Calculated properties

1. Mo4Pd4V7W in I4mm, no. 107: hybrid DFT (HSE06) theoretical band-gap energy 0.00 eV
2. CuPd8 in I4/mmm, no. 139, (110) surface, 11.5 Å slab: HISS theoretical band-gap energy 0.00 eV
3. In2IrRh in Fm-3m, no. 225, (110) surface, 11.3 Å slab: HISS+SOC theoretical band-gap energy 0.00 eV
4. Au2BiY2 in P4/mbm, no. 127, (100) surface, 11.8 Å slab: HSE12 theoretical band-gap energy 0.00 eV
5. Zr2Co2Sn in P4/mbm, (100) surface, 10.6 Å film: hybrid DFT (HSE06) theoretical band-gap energy 0.00 eV
6. Co3FeSc2 in P6_3/mmc, no. 194, (10-10) surface, 4.2 Å slab: PBEsol+SOC theoretical band-gap energy 0.00 eV
7. BFe6GaIn in P-6, no. 174: HISS theoretical band-gap energy 0.00 eV
8. Rb2LiTiCl6 in P-3m1, (10-10) surface, 6.0 Å film: SOGGA theoretical band-gap energy 0.00 eV
9. GaReSi in P4/nmm, no. 129: HSEsol theoretical band-gap energy 0.76 eV
10. Yb4Ni8Sn3Pb in P4/mmm: HISS theoretical band-gap energy 0.00 eV
11. BaBi3Ti in P6_3/mmc, no. 194, (10-10) surface, 19.5 Å slab: hybrid DFT (HSE06) theoretical band-gap energy 0.00 eV
12. CoMn2Zn in P4mm, no. 99: hybrid DFT (HSE06) theoretical band-gap energy 0.00 eV
13. AlLa2Pd6, (10-10) slab, thickness ≈ 10 Å, indices referred to the ordered cell: hybrid DFT (HSE06) theoretical band-gap energy 0.00 eV
14. Nb8Pd in I4/mmm, no. 139: rSCAN theoretical band-gap energy 0.00 eV
15. N3ScW in P2_1/m, no. 11, (001) surface, 7.5 Å slab: hybrid DFT (HSE06) theoretical band-gap energy 3.15 eV
16. IPSrZr in R3m, no. 160: HSE12 theoretical band-gap energy 0.00 eV
17. Zr2Co2Cu in P4/mbm: HSE12s theoretical band-gap energy 0.00 eV
18. CNZr4 in I4_1md, no. 109, (110) surface, 10.8 Å slab: hybrid DFT (HSE06) theoretical band-gap energy 0.00 eV
19. BaC2F2O6Pb2 in R-3m, no. 166, 2D slab, 3-layer stack: hybrid DFT (HSE06) theoretical band-gap energy 4.95 eV
20. GaAlBAs3 in Cm, (010) surface, 9.4 Å film: r2SCAN+rVV10 theoretical band-gap energy 0.96 eV
21. Cs3F2H4K3 in C2, no. 5: hybrid DFT (HSE06) theoretical band-gap energy 4.06 eV
22. HgInPSe in R3m, no. 160, (11-20) surface, 6.3 Å slab: BEEF-vdW theoretical band-gap energy 1.04 eV
23. CaY2Cu6 in P6/mmm, (10-10) surface, 18.8 Å film: HISS theoretical band-gap energy 0.00 eV
24. mitrofanovite Pt3Te4 in R-3m, (11-20) surface, 10.0 Å film: MS-B86bl theoretical band-gap energy 0.00 eV [expt.: bulk Pt3Te4 (trigonal layered mitrofanovite, R-3m): band gap = 0 eV (metallic, no gap)]